First-principles data

Crystal  Space group  System  Theory  Remark  Result  measured
tetragonal VNb2TaC4  #123  Hf_Nb center, substituted fraction x = 1/8  PBEsol  doubtful: the cells may differ in a second way, such as a distortion that only some of them made, so their differences needn't come from the stated change  mean density of states in a window of roughly ±0.4 eV centred on E_F 0.436 states/eV per atom  -
triclinic ordered AgCdGaTe0.5Se2.5  #1  -  PET-OMat-S (machine-learned potential)  -  E_f -0.47 eV per atom  -
La2Pt3HfGe4  C222  Sb substituting for Ge (site 1 of 3), 1 in 12  PET-OMat-S (machine-learned potential)  -  substitution energy 0.54 eV  -
rhombohedral KScS2(11-20) slab  #166  5.7 Å thick film  HISS  doubtful: it includes the strain energy of another functional's geometry  surface energy 0.75 J/m^2  -
Y2CoAl4Ge2  -  (001) surface slab, ≈10-Å-thick layer with the outermost Y substituted by Sc, indices in the ordered crystal's lattice basis  r2SCAN  -  mean density of states in a window of roughly ±0.2 eV centred on E_F 0.568 states/eV per atom  -
rhombohedral TiCuAl5  #160  substitutional vanadium impurity at the Ti site, substituted fraction x = 1/4  r²SCAN-L  doubtful: it includes the strain energy of another functional's geometry  substitution energy 0.25 eV  -
monoclinic Nb2Se(100) slab  #12  13.9 Å thick film  vdW-DF-cx  -  E_vac − E_F 3.79 eV  -
triclinic SnMoS2Se2  #1  -  r2SCAN  -  mean density of states in a window of roughly ±0.4 eV centred on E_F 0.342 states/eV per atom  -
monoclinic Ta5Mo3  #12  -  PBEsol  without LO-TO splitting  highest Γ-point phonon frequency 237 1/cm  -
hexagonal ScAgGa  #194  Ta_Sc center, substituted fraction x = 1/12  r²SCAN+SOC  doubtful: it includes the strain energy of another functional's geometry  substitution energy 1.58 eV  -
trigonal MgScSe2  #164  N_Se center (next to 3 Mg and 3 Sc), substituted fraction x = 1/18  r²SCAN+D3(BJ)-ATM+SOC  -  mean density of states in a window of roughly ±0.4 eV centred on E_F 0.313 states/eV per atom  -
RhPdCuAl  F-43m  -  HSE06  -  mean density of states in a window of roughly ±0.4 eV centred on E_F 0.206 states/eV per atom  -
cubic YAg2Al  #225  -  HISS  -  mean density of states in a window of roughly ±0.2 eV centred on E_F 0.272 states/eV per atom; ⟨v_F⟩ 8.393 10⁵ m/s  -
tetragonal Sr2Au4Zn3Ga  #115  Ga_Au (q = 0) center (site 2 of 3), 30 atoms per supercell, pure elements as reference  r2SCAN  -  defect formation enthalpy ΔH_f 0.46 eV  -
cubic Ba2ZrSnO6  #225  Bi_Sn center, substituted fraction x = 1/4  SOGGA  -  calculated widest gap in the density of states around E_F 1.189 eV; calculated E_LUMO − E_HOMO 0.000 eV  undoped BaZr0.5Sn0.5O3 (alloy, Pm-3m): band gap 4.2 eV (UV-vis diffuse reflectance at room temperature)
rhombohedral RbLi2SbBr6  #148  -  MACE-MPA-0 (machine-learned potential)  -  E_f -1.39 eV per atom  -
orthorhombic Hf5IrGa2  #69  V_Ir (q = 0) center, supercell size: 32 atoms  r²SCAN+SOC  -  mean density of states in a window of roughly ±0.4 eV centred on E_F 0.888 states/eV per atom  -
triclinic NiSe2V2O10  #2  -  HSE12s  -  calculated widest gap in the density of states around E_F 3.104 eV; calculated E_LUMO − E_HOMO 3.104 eV; largest local spin magnetic moment μ_spin 1.780 μ_B  -
triclinic YSeS  #1  -  SevenNet-0+D3(BJ) (machine-learned potential)  -  mean atomic volume 24.3 Å³/atom  -
orthorhombic La3Ga3Ge  #44  -  SevenNet-0 (machine-learned potential)  without LO-TO splitting  highest Γ-point phonon frequency 201 1/cm  -
orthorhombic AgMnTiS4  #74  -  MGGAC  -  mean density of states in a window of roughly ±0.4 eV centred on E_F 0.314 states/eV per atom; largest local spin magnetic moment μ_spin 3.686 μ_B  -
monoclinic Al2S3(100) slab  #12  14.9 Å thick film  HSE06  -  calculated band gap 2.72 eV  bulk Al2S3 (wurtzite): band gap 4.1 eV (298 K)
cubic V6FeIr  #200  -  r2SCAN  -  a-axis length 4.692 Å  -
CuBi  -  Sb_Bi center (11-fold site) in a sheet, substituted fraction x = 1/16  r²SCAN+SOC  -  E_vac − E_F 3.78 eV  -